Calculated properties

## Al₂Ru₃B₂ (space group Cmmm, orthorhombic)
TM results
E_form: -0.50 eV per atom

## Cu₃Ta₂ (space group I4/mmm, tetragonal)
DFT (r2SCAN) results
E_form: 0.13 eV per atom

## PbZn₄Te₅ (space group R3̄m, rhombohedral)
hybrid DFT (HSE06) results
remark: doubtful: it includes the strain energy of another functional's geometry
E_form: -0.30 eV per atom

## RuS₂ (space group P3̄m1, trigonal)
rev-vdW-DF2 results
E_form: -0.34 eV per atom
observed: RuS2 (Pa-3): formation enthalpy -206 kJ/mol

## GaVO4 (space group Pnc2)
DFT-PBEsol results
E_form: -2.17 eV per atom

## CdPb2Sn3Te5Se (space group Cm)
PET-MAD-S 1.6 (machine-learned potential) results
E_form: -0.40 eV per atom

## InK₂SbI₆ (space group R3, rhombohedral)
hybrid DFT (HSE06) results
E_form: -0.97 eV per atom

## Cr₈VTaHf₂ (space group P4̄m2, tetragonal)
hybrid DFT (HSE06) results
E_form: 0.68 eV per atom

## Zr2Si (space group I4/mmm)
SevenNet-l3i5 (machine-learned potential) results
E_form: -0.66 eV per atom
observed: Zr2Si (I4/mcm): formation enthalpy -210 kJ/mol (298 K)

## WTi₃ (space group Immm, orthorhombic)
TPSS results
remark: doubtful: it includes the strain energy of another functional's geometry
E_form: 0.03 eV per atom

## Ta₂NaLiO₆ (space group Amm2, orthorhombic)
DFT (r2SCAN) results
E_form: -2.88 eV per atom

## GaHg₂AgTe₄ (space group I4̄, tetragonal)
hybrid DFT (HSE06) results
E_form: -0.33 eV per atom